- ordered Ge0.5Sn2.5N4 [Pm, no. 6], (001) in-plane biaxial strain of +2%: PBE strain energy 5.912 meV per atom, direction-averaged in-plane stress σ_ip (positive for tension) 2.860 GPa
- Sr2Co5B4 [Fmmm, no. 69]: PBE ΔH_f -0.2 eV/atom
- NaAg3Cl4 [P-43m, no. 215]: GFN1-xTB (tight binding) electron band mass 1.11 mₑ
- SnGe2SiO8 [Pmmm]: rigid-ion Morse (force field) mean atomic volume 10 A^3/atom
- TaNbCo6 [P4/mmm]: SevenNet-0 (machine-learned potential) elastic modulus C44 81.14 GPa
- Sb4P3I3 [Pm, no. 6], under 2 GPa: r2SCAN mean density of states in a window of roughly ±0.4 eV centred on E_F 0.228 states/eV per atom
- SrMnO3 [Pm-3m], at 4.5 GPa: r2SCAN mean atomic volume 11 A^3/atom [experiment: SrMnO3 (P63/mmc) at ambient pressure: volume = 11.64 Å³/atom (diffraction)]
- Hf2Sn2TeS3Se4, sheet: PBE electron affinity (EA) 5.7 eV
- ordered Ga0.6Al0.4Sb [R3m, no. 160]: PBEsol crystallographic density D_x 5.029 g cm⁻³, average nearest-neighbor distance ⟨d_NN⟩ 2.651 Å, length of lattice vector a 4.336 Å, lattice constant c 53.05 Å, mean distance d_avg of the 4 nearest atoms from the Sb site 2.654 Å
- HfZrGe2O8 [C2/m], +0.5% uniaxial strain along [010]: PBE electron band mass 0.34 mₑ
- 4H-silicon carbide [P6_3mc, no. 186], [11-20], [1-100] shear strain component = +1.2%: EDIP (force field) strain energy 0.717 meV per atom, stress in shear 1.839 GPa
- greenockite (cadmium sulphide), (10-10) in-plane biaxial strain of +2%: PBEsol strain energy 4.560 meV per atom, direction-averaged in-plane stress σ_ip (positive for tension) 1.622 GPa
- P4O3S3 [C2, no. 5]: MACE-MPA-0+D3(BJ) (machine-learned potential) mean atomic volume 19 A^3/atom
- In7NP6 [Imm2, no. 44], [010], [001] shear strain component = +2.4%: LDA strain energy 1.962 meV per atom, stress in shear 1.116 GPa
- InGaPAs [P3m1, no. 156]: PET-MAD-S 1.6 (machine-learned potential) Hill-averaged shear modulus G_H 34.05 GPa, Young's modulus E in the Hill approximation 86.87 GPa, elastic modulus C11 109.0 GPa, elastic modulus C12 44.29 GPa, elastic modulus C13 32.49 GPa, elastic modulus C33 145.9 GPa
- PdIn [Pm-3m, no. 221], -0.5% uniaxial strain parallel to [001]: PBEsol crystallographic density D_x 10.72 g cm⁻³, average nearest-neighbor distance ⟨d_NN⟩ 2.813 Å, shortest Pd–neighbor distance in the first coordination shell 2.813 Å, longest Pd–neighbour distance in the first coordination sphere 2.813 Å, average strain perpendicular to the loading direction 0.218 %